DFT results

Zr8C3N2 (C2/m, monoclinic), neutral C vacancy (V_C) (site 1 of 2), 26-atom host supercell
functional: PBEsol
electronic DOS in a window of about ±0.4 eV centered on the Fermi energy: 0.510 states/eV per atom

Bi2PoSe2 (R3m, rhombohedral), atomically thin sheet, layer count 3
functional: vdW-DF-C09
remark: doubtful
electron affinity χ: 6.06 eV

Fr2NbBr6 (Fm-3m, cubic), (111) surface, d_slab = 12.4 Å
functional: PET-MAD-S 1.6 (machine-learned potential)
surface energy: 0.12 J m⁻²

CdTe (Pbca, orthorhombic), (010) surface, d_slab = 13.8 Å
functional: WC
electron affinity χ: 3.92 eV
observed: CdTe (F-43m): electron affinity 4.28 eV

CaNiPN (P4/nmm, tetragonal), (100) surface, d_slab = 10.9 Å
functional: HSEsol
calculated band gap: 0.00 eV

TeSe2, P atom occupying a Se lattice site (P_Se) in a sheet, substituted fraction x = 1/24
functional: HISS
calculated largest spacing between adjacent energy levels near the Fermi level: 0.888 eV
calculated gap between the highest occupied and lowest unoccupied levels: 0.213 eV
total spin moment m_s of the cell: 1 Bohr magnetons
maximum spin magnetic moment on a single atom: 0.142 Bohr magnetons

Ba2SrMg2As4 (C2/m)
functional: TPSS
remark: doubtful: it includes the strain energy of another functional's geometry
formation energy: -1.09 eV per atom

GeAs2 (C2/m, monoclinic)
functional: PBEsol+D3(BJ)
electronic DOS in a window of about ±0.4 eV centered on the Fermi energy: 0.424 states/eV per atom